1. AuLaGe [#186]: DFT (PBEsol) volume 22.9 Å³/atom [expt.: volume = 23.45 Å³/atom (diffraction)]
2. ZnPbTe2 [#115]: PBEsol+U volume 35.8 Å³/atom
3. Cd2SeTe [R3m], +1.5% biaxial strain in the (0001) plane: bond-order (force field) volume 31.2 Å³/atom
4. MgCaOS [#160], P = 2.5 GPa: PET-OMat-S (machine-learned potential) volume 15.6 Å³/atom
5. CdSiO3 [R32]: MACE-MPA-0+D3(BJ) (machine-learned potential) volume 10.3 Å³/atom [expt.: CdSiO3 (P21/c): volume = 12.62 Å³/atom (293 K, diffraction)]
6. Ga2InAs3 [#156]: DFT (PBEsol) volume 24.6 Å³/atom
7. RuTiSr2O6 [#123], P = 4.5 GPa: DFT (PBEsol) (remark: doubtful) volume 11.6 Å³/atom
8. Nb2SiN [#123]: DFT (PBEsol) volume 13.7 Å³/atom